Computed values

Within r²SCAN+rVV10, Be2 Mn1 P2 [P-4m2] is found to have a largest atomic moment of 3.95 μB, a magnetisation of 0.00 T and a lead of parallel spins over the best other order of -205 meV per magnetic atom.
Ba1 Fe2 O2 Se2 [C2/m] was studied in r2SCAN, where its formation energy equals -1.52 eV per atom.
Cr1 F6 Fe1 [R-3] was studied in r²SCAN+rVV10, where its net magnetic moment equals 0.25 μB per atom.
Within r²SCAN+U, F6 Ni1 Zn1 [R-3] is found to have a volume of 11.1 Å³ per atom.
Within HSE06 under pressure (with r²SCAN+rVV10's cells and pressures), Ba3GaS4Cl [Pnma] is found to have a least direct HSE06 gap's slope with the logarithm of the volume of 0.05 eV.
Ca1 N4 Nb2 [P2/c] was studied in r²SCAN+rVV10, where its volume equals 13.8 Å³ per atom.
Within r2SCAN, Be2 Os3 Si1 Ta3 [P-62m] is found to have a calculated band gap of 0.00 eV.
TlBaO2Br [C2/m] was studied in HSE06, where its volume equals 25.5 Å³ per atom.
Within r2SCAN, Al1 B1 O8 V2 [P212121] (no spin) is found to have a formation energy of -2.66 eV per atom.
In the lab, O2 Te1 (P41212) shows a volume of 14.70 Å³/atom (diffraction). O2 Te1 [P-421m] was studied in r²SCAN+D4, where its volume equals 17.1 Å³ per atom.
Mg3 Nb6 O11 [P-3m1] was studied in r2SCAN, where its formation energy equals -2.68 eV per atom.
Bi1 K1 Se2 [R-3m] was studied in r²SCAN+rVV10, where its formation energy equals -0.93 eV per atom.
LaAgTiO4 [P4/nmm] was studied in r2SCAN, where its density equals 6.37 g/cm³, its energy above competing phases equals 84 meV/atom and its cohesive energy equals 6.06 eV/atom.
As measured, F5 O2 Pb2 V1 (P-1) has a volume of 14.36 Å³/atom (100 K, diffraction). F5 O2 Pb2 V1 [P-1] was studied in r2SCAN, where its volume equals 14.4 Å³ per atom.
Within HSE06, H3 Na1 Zn1 [C2/c] is found to have a calculated least direct gap of 4.53 eV.
Co1 Ga1 Os1 Ti1 [F-43m] was studied in r2SCAN, where its formation energy equals -0.47 eV per atom.